{"compound": "PdZrF8", "space_group": "Pc", "method": "r2SCAN+rVV10", "atomic volume [Å3/atom]": 12.2}
{"compound": "Mg2 O5 Y2", "space_group": "P21/m", "method": "r²SCAN", "atomic volume [Å3/atom]": 12.6}
{"compound": "FeTi(BO3)2", "space_group": "P-31c", "method": "r2SCAN+U", "atomic volume [Å3/atom]": 9.4}
{"compound": "B3 Ga7", "space_group": "Im-3", "method": "r²SCAN", "atomic volume [Å3/atom]": 15.5}
{"compound": "Fe2TaAl", "space_group": "Cm", "method": "r²SCAN", "atomic volume [Å3/atom]": 13.7}
{"compound": "Eu1 Na1 Nb2 O6", "space_group": "Fm-3m", "method": "r²SCAN", "atomic volume [Å3/atom]": 12.7}
{"compound": "FeMoO3", "space_group": "C2/m", "method": "HSE", "atomic volume [Å3/atom]": 11.6}
{"compound": "VF3 (vanadium(III) fluoride)", "space_group": "R-3c", "method": "r2SCAN+U", "atomic volume [Å3/atom]": 12.5, "experiment": "volume 12.95 Å³/atom (diffraction)"}
{"compound": "Ir1 Mo1 O5", "space_group": "P-1", "method": "r2SCAN+rVV10", "atomic volume [Å3/atom]": 11.0}
{"compound": "B2O3 (boron oxide)", "space_group": "Cc", "method": "r²SCAN", "atomic volume [Å3/atom]": 7.1, "experiment": "B2O3 (P3121): volume 9.05 Å³/atom (diffraction)"}
{"compound": "Ge1 In2 N4 Zn1", "space_group": "Pc", "method": "r²SCAN", "atomic volume [Å3/atom]": 13.4}
{"compound": "Sc6 Si1", "space_group": "P-3m1", "method": "r²SCAN", "atomic volume [Å3/atom]": 23.4}
{"compound": "Hf1 Sb1 Se6 Si1", "space_group": "P-1", "method": "r2SCAN+rVV10", "atomic volume [Å3/atom]": 26.9}
{"compound": "Zr7NbCoPd8Pb8", "space_group": "R3m", "method": "r²SCAN", "atomic volume [Å3/atom]": 21.4}
{"compound": "Mg2 N4 Si1 Zn2", "space_group": "Pbca", "method": "r²SCAN", "atomic volume [Å3/atom]": 11.3}
{"compound": "Se3 Sn1", "space_group": "P1", "method": "r2SCAN+rVV10", "atomic volume [Å3/atom]": 26.5}
{"compound": "C1 Ca1 Ti1", "space_group": "Cmcm", "method": "r²SCAN", "atomic volume [Å3/atom]": 21.5}
{"compound": "AgCrS2 (silver chromium disulfide)", "space_group": "P63mc", "method": "r²SCAN", "atomic volume [Å3/atom]": 18.4, "experiment": "AgCrS2 (R3m): volume 17.93 Å³/atom (4 K, diffraction)"}
{"compound": "Mo1 O5 Zn2", "space_group": "C2/c", "method": "r²SCAN", "atomic volume [Å3/atom]": 12.1}
{"compound": "MoB (molybdenum monoboride)", "space_group": "Fm-3m", "method": "r²SCAN", "atomic volume [Å3/atom]": 11.0, "experiment": "MoB (I41/amd): volume 10.23 Å³/atom (diffraction)"}
{"compound": "Cu2 Fe5 Ni2 O12", "space_group": "C2/m", "method": "r²SCAN", "atomic volume [Å3/atom]": 10.2}
{"compound": "Nb1 Ni3 O6", "space_group": "Pbcn", "method": "r2SCAN+U", "atomic volume [Å3/atom]": 10.4}
{"compound": "MoGaB", "space_group": "P-3m1", "method": "r²SCAN", "atomic volume [Å3/atom]": 12.5}
{"compound": "Bi1 W1", "space_group": "P2/m", "method": "r2SCAN+rVV10", "atomic volume [Å3/atom]": 24.8}
{"compound": "La3AgO5", "space_group": "P21/m", "method": "r²SCAN", "atomic volume [Å3/atom]": 18.0}
{"compound": "YMn3Co2", "space_group": "Cmmm", "method": "r²SCAN", "atomic volume [Å3/atom]": 15.5}
{"compound": "Cr3 Sn5 Y2", "space_group": "P4/mmm", "method": "r²SCAN", "atomic volume [Å3/atom]": 23.0}
{"compound": "Cr2 O12 Si5", "space_group": "P-1", "method": "r2SCAN+U", "atomic volume [Å3/atom]": 13.3}
{"compound": "Cu3 Te4 Zn1", "space_group": "Cm", "method": "r2SCAN+rVV10", "atomic volume [Å3/atom]": 24.8}
{"compound": "Ba3 Mo1 O1 Se4", "space_group": "P-1", "method": "r²SCAN", "atomic volume [Å3/atom]": 30.3}
{"compound": "Au4 Cu2 La1", "space_group": "P21/c", "method": "r²SCAN", "atomic volume [Å3/atom]": 18.4}
{"compound": "Zn2HfSnW2O12", "space_group": "Pnc2", "method": "r2SCANh", "atomic volume [Å3/atom]": 11.3}